With r2SCAN, we obtain for L12 Ni3Fe a V/N of 11 Å3/atom. Measurements on Ni3Fe (Pm-3m) find a volume of 11.14 Å³/atom (diffraction).
Calculations on Mg5LaY4 (space group P4/mmm) (uniaxially strained by -1.5% along [100], zero transverse strain) with PBE yield a density of electronic states g(E) within roughly 0.2 eV on either side of the Fermi level of 1.218 states/eV per atom, an energy relative to the unstrained structure of 1.033 meV per atom and a uniaxial stress (tension positive) of -0.776 GPa.
With PBEsol, we obtain for cubic diamond (carbon) (under biaxial strain of +1% in the (001) plane) a ρ of 3.486 g cm⁻³, an average nearest-neighbour interatomic distance of 1.549 angstrom, a shortest C–neighbor distance in the first coordination shell of 1.549 angstrom, a largest C–ligand distance in the first coordination shell of 1.549 angstrom and a relative change in the (001) interplanar spacing of -0.263 %. As measured, unstrained C (diamond, Fd-3m) has a density of 3.51 g/cm³ (type IIa).
With PBEsol, we obtain for FeNiB (space group Ima2) a density of electronic states g(E) within roughly 0.2 eV on either side of the Fermi level of 0.792 states/eV per atom, a spin polarisation in the vicinity of the Fermi level of -33.92 % and a maximum local spin moment of 1.814 Bohr magnetons.
Calculations on a nanosheet of O3Br with PBEsol yield a VBM depth below vacuum of 8.1 eV.
Calculations on HfTi3Nb2N6 (space group P3m1) with MACE-MPA-0 (machine-learned potential) yield a bulk modulus B0 of 277 GPa.
With PET-OMat-S (machine-learned potential), we obtain for MnRhNiGe (space group F-43m) an elastic constant C11 of 125.5 GPa, an elastic constant C12 of 188.7 GPa and an elastic constant C44 of 69.48 GPa.
Calculations on Pb3HfZr2S9 (space group Cmmm) with PBEsol yield a calculated direct gap Eg,dir of 0.821 eV.
With WC, we obtain for CaMnSn (space group P4/nmm) (remark: not the ground state; doubtful: it includes the strain energy of another functional's geometry) a ΔHf of -0.2 eV atom⁻¹.
With RPBE, we obtain for orthorhombic nickel germanide a density of electronic states g(E) within roughly 0.2 eV on either side of the Fermi level of 0.296 states/eV per atom.
Calculations on MgCd4O5 (space group R3m) with SevenNet-l3i5+D3(BJ) (machine-learned potential) yield a ΔHf of -1.3 eV atom⁻¹.
Calculations on cubic dicalcium germanide with r2SCAN yield a bulk modulus B0 of 38 GPa.